Simulation summary

| formula | space group | case | method | remark | result | expt. |
|---|---|---|---|---|---|---|
| tetragonal NaAlSiO4 | I-4 | - | RPA@r2SCAN | - | heat of formation -3.05 eV atom⁻¹ | NaAlSiO4 (nepheline, P63): formation enthalpy = -2092.1 kJ/mol, or -3.0976 eV/atom (298.15 K) |
| orthorhombic Fe5Co6Pb | Immm | - | PBEsol | - | mean atomic volume 11.9 Å3/atom | - |
| rhombohedral PtNi3O6 | R3 | - | r2SCAN+rVV10 | not the ground state; doubtful: the gap is so narrow that the bands may be inverted | electron band mass 0.80 m_e | - |
| Li10Zn4O9 | P42/nmc | +1% biaxial strain in the (001) plane | HSE06 | - | mean atomic volume 9.5 Å3/atom | - |
| PdAgSn | P4/nmm | on the lattice of PdNiSn | PBEsol+SOC | - | D(E) averaged from about 0.2 eV below to about 0.2 eV above EF 0.386 states/eV per atom | - |
| tetragonal MnCr3Ga4 | P4/mmm | - | PBEsol | - | theoretical energy band gap 0.00 eV | - |
| tetragonal CaIr2In2 | I4/mmm | uniaxially strained by +3% along [001] | PBEsol | - | theoretical energy band gap 0.00 eV | - |
| hexagonal CaAgAs | P63mc | - | r2SCAN0 | - | theoretical energy band gap 1.58 eV | - |
| monoclinic Rb2Cu2HfTe4 | C2/m | - | PET-OMat-S (machine-learned potential) | - | K0 29 GPa | - |
| orthorhombic In4P2BiSb | Pmm2 | - | SCAN | - | heat of formation -0.16 eV atom⁻¹ | - |
| hexagonal CaCdPH | P63mc | under biaxial strain of -1% in the (0001) plane | HSE06 | - | unit-cell edge length a 4.206 Å; lattice parameter c 9.903 Å; calculated density 4.038 g/cc; mean nearest-neighbor separation 2.199 Å; minimum distance from P to its nearest neighbors 2.563 Å; d_max from P to its first coordination shell 2.563 Å | - |
| Pb3CdSe4 | R-3m | - | r2SCAN+rVV10 | - | K0 59 GPa | - |
| In2AlN3 | Cm | - | PBEsol | - | mean atomic volume 13.7 Å3/atom | - |
| trigonal Hf2PdNi3Al2 | P3m1 | - | PBEsol | - | heat of formation -0.69 eV atom⁻¹ | - |
| orthorhombic BiTaO4 | Cmc21 | - | BEEF-vdW | - | theoretical minimum direct energy gap 3.194 eV | BiTaO4 (P-1): band gap = 3.06 eV (powder, UV-vis diffuse reflectance) |
| tetragonal BaNiPb3 | I4mm | in the unit cell of BaPdPb3 | HSE06 | - | theoretical energy band gap 0.00 eV | - |